Computed values

| formula | space group | system | method | result | experiment |
|---|---|---|---|---|---|
| BAs | P$\bar{6}$m2, #187 | sheet, 4 layers | PBE | calculated band gap 0.53 eV | bulk BAs (zincblende, F-43m): band gap 1.83 eV (single crystal, UV-Vis transmission) |
| ZrGeO$_{4}$ | - | (001) film, about 11 Å thick, with Se for the outermost O | PBE | E$_{vac}$ − E$_{CBM}$ 4.55 eV | - |